At the MACE-MPA-0 (machine-learned potential) level, tetragonal AsBaMn2P (I4mm, No. 107) shows a Hill shear modulus of 45.57 GPa, an E_Hill of 114.9 GPa, an elastic stiffness c11 of 131.7 GPa, an elastic stiffness c12 of 48.57 GPa, an elastic stiffness c13 of 58.58 GPa and an elastic stiffness c33 of 125.2 GPa.
At the r2SCAN+rVV10 level, tetragonal Ag3Au12Mn (P4/mmm, No. 123) shows a degree of spin polarisation around EF of -6.65 % and a highest spin magnetic moment among all atomic sites of 4.465 Bohr magnetons.
At the DFT-HSE06 level, a (11-20) film of LiCeCu2P2 (about 8 Å thick, with La for the outermost Ce) shows a total magnetic moment per atom of 0.08 μB per atom.
At the r2SCAN+D3(BJ) level, the neutral point defect O_i in tetragonal Ga2N4SnZn (I-4, No. 82) (40 atoms per supercell) shows a theoretical largest Eg near the Fermi energy of 0.993 eV and a theoretical occupied-unoccupied gap of 0.993 eV.
At the r2SCAN+rVV10 level, a neutral Zr-on-Ti antisite (site 3 of 3) in Zr2Ti3NbN6 (Pm) (24-atom cell, from the pure elements) (remark: doubtful: it includes the strain energy of another functional's geometry) shows a defect formation enthalpy ΔHf of 0.19 eV.
According to DFT-r2SCAN, the neutral point defect O_i in orthorhombic strontium thioaluminate (SrAl2S4) (Cccm, No. 66) (28 atoms per supercell) has a largest host-atom relaxation distance of 0.615 Å.
At the r2SCAN+D3(BJ)-ATM level, the point defect Hf_Bi (3-fold site) in orthorhombic Bi2O5Te (Aem2, No. 39) (1 out of 8) shows a theoretical largest Eg near the Fermi energy of 2.446 eV and a theoretical occupied-unoccupied gap of 0.000 eV. As measured, undoped Bi2O5Te (Aem2) has a band gap of 3.21 eV.
According to r2SCANh, the point defect Co_Ni in O1-nickel(IV) oxide (1 out of 18) has a theoretical largest Eg near the Fermi energy of 1.977 eV, a theoretical occupied-unoccupied gap of 1.977 eV, a net magnetic moment of the simulation cell (spin only) of 1 Bohr magnetons and a highest spin magnetic moment among all atomic sites of 0.970 Bohr magnetons.
According to DFT-HSE06, the neutral point defect V_Sb (site 1 of 6) in triclinic AsGa2In5Sb6 (P1, No. 1) (28 atoms per supercell) has a theoretical occupied-unoccupied gap of 0.000 eV.
At the HISS level, a (10-10)-oriented hexagonal CuTe2Ti6 surface (P-62m, No. 189) (18.3 Å thin film) shows a WF of 3.79 eV.
According to HSE03, a sheet of ZnIn2Se4 (remark: doubtful) has a theoretical largest Eg near the Fermi energy of 0.612 eV.
According to DFT-PBEsol, a (110)-oriented tetragonal Co2GaNb2Sb surface (I-42d, No. 122) (8.2 Å thin film) has a surface formation energy of 2.35 J/m².
At the evGW0@PBEsol level, orthorhombic iron disilicide shows a theoretical largest Eg near the Fermi energy of 0.984 eV and a theoretical occupied-unoccupied gap of 0.984 eV. In experiments on it, the band gap is 0.85 eV (orthorhombic β, 298 K, direct).
According to r2SCAN+D3(BJ), the point defect I_Se (next to 1 Sn and 2 V) in monoclinic S2Se2SnV (Cm, No. 8) (1 out of 12) has a D(E) averaged from about 0.4 eV below to about 0.4 eV above EF of 0.314 states/eV per atom, a degree of spin polarisation around EF of 72.20 %, a net magnetic moment of the simulation cell (spin only) of 6.927 Bohr magnetons and a highest spin magnetic moment among all atomic sites of 1.497 Bohr magnetons.
At the TPSS level, monoclinic Ba2H3N3Sr4 (C2/m, No. 12) (remark: doubtful: it includes the strain energy of another functional's geometry) shows an enthalpy of mixing ΔH_mix from the P-3m1 end members Ba2NH and Sr2NH of 2.263 meV/atom.
According to DFT (LDA), the neutral point defect In_Se (site 7 of 8) in trigonal GaIn7Se8 (P3m1, No. 156) (48-site supercell, all Δμ = 0 relative to the elemental phases) (remark: doubtful: it includes the strain energy of another functional's geometry) has a defect formation enthalpy ΔHf of 2.74 eV.
According to r2SCAN+SOC, the neutral point defect Hf_Pd (site 2 of 3) in tetragonal HfIn4Pd5 (P4/mmm, No. 123) (40-site supercell, all Δμ = 0 relative to the elemental phases) (remark: doubtful: it includes the strain energy of another functional's geometry) has a defect formation enthalpy ΔHf of 1.51 eV.
According to r2SCAN+rVV10, the point defect Sn_In (site 1 of 2) in tetragonal In3NiSc4 (P4/mmm, No. 123) (1 out of 12) (remark: doubtful) has a net magnetic moment of the simulation cell (spin only) of 4.499 Bohr magnetons.
According to DFT-r2SCAN, a (101)-oriented tetragonal GaSb2Ti5 surface (I4/mcm, No. 140) (6.9 Å thin film) has an avg. NN distance rNN of 2.695 Å, a z_max − z_min of the slab's atomic positions of 5.744 Å and a minimum distance between any two atoms of 2.609 Å.
According to DFT-HSE06, tetragonal BaLu2O5Sr2Te (I4mm, No. 107) has a ρ of 6.719 g/cc, an avg. NN distance rNN of 2.426 Å, a lattice parameter a of 6.108 Å, a lattice constant c of 23.05 Å, a Sr–neighbour distance averaged over the 4 closest atoms of 2.668 Å and a Ba–neighbour distance averaged over the 4 closest atoms of 2.872 Å.
At the PET-OMAD-S (machine-learned potential) level, orthorhombic AsCa2CdSb (Cmc2_1, No. 36) shows a K0 of 41 GPa.
According to rev-vdW-DF2, the point defect P_C (site 1 of 4) in tetragonal C8Hf7Ti (P4/mmm, No. 123) (1 out of 16) has a D(E) averaged from about 0.4 eV below to about 0.4 eV above EF of 0.154 states/eV per atom.
According to HISS, the point defect P_Bi in monoclinic BiGeSe2Y4 (P2/m, No. 10) (1 out of 4) has a D(E) averaged from about 0.4 eV below to about 0.4 eV above EF of 0.219 states/eV per atom.
According to DFT-PBEsol, a (11-20)-oriented trigonal CoCuIrRh surface (P3m1, No. 156) (7.9 Å thin film) has a surface formation energy of 2.74 J/m².
At the MACE-MPA-0 (machine-learned potential) level, hexagonal InNi3 (P6_3/mmc, No. 194) shows an average volume per atom of 13.0 Å³ per atom.
According to DFT-r2SCAN, a (10-11) slab of As2LaMg2 (with a thickness of about 10 Å, orientation given in the ordered crystal's own axes) has a theoretical band gap of 0.00 eV.
According to PBEsol+SOC, MoTlOI4 (C2) (remark: not the ground state) has a highest spin magnetic moment among all atomic sites of 0.665 Bohr magnetons and a magnitude of the largest atomic orbital magnetic moment of 0.092 Bohr magnetons.
At the DFT-PBEsol level, the point defect S_I (site 1 of 2) in tetragonal ClCu4I3 (P-42m, No. 111) (doped with 8.33% sulfur, biaxially strained by -1% in the ordered crystal's own (001) plane) shows a lattice parameter a of 5.733 Å, an average nearest-neighbor distance at the 4-coordinate dopant site of 2.174 Å and a ΔV/V (per-atom volumes) of -1.964 %.
According to PBEsol+SOC, a (10-11) slab of In2Ti3 (thickness ≈ 8 Å, indexed as {411} in the underlying cubic cell, Cd substituted for the outermost In) has a D(E) averaged from about 0.2 eV below to about 0.2 eV above EF of 1.301 states/eV per atom, a highest spin magnetic moment among all atomic sites of 0.893 Bohr magnetons and a magnitude of the largest atomic orbital magnetic moment of 0.015 Bohr magnetons.
According to DFT (LDA), the point defect Nb_Ti in anatase titanium(IV) oxide (-1% equibiaxial strain parallel to (001), Nb doping level 25%) has a theoretical largest Eg near the Fermi energy of 2.622 eV and a theoretical occupied-unoccupied gap of 0.000 eV. Measurements on undoped TiO2 (anatase, I41/amd) find a band gap of 3.2 eV.
At the r2SCAN+D3(BJ) level, the neutral point defect V_Hf (next to 6 Se) in monoclinic Hf2Se3Te (Cm, No. 8) (36 atoms per supercell) shows an average outward displacement of the defect's nearest neighbors of 0.086 Å and a largest host-atom relaxation distance of 0.223 Å.
According to MS-B86bl, a (110)-oriented tetragonal Hf4N5Ti surface (I4/m, No. 87) (5.0 Å thin film) has a theoretical band gap of 0.00 eV.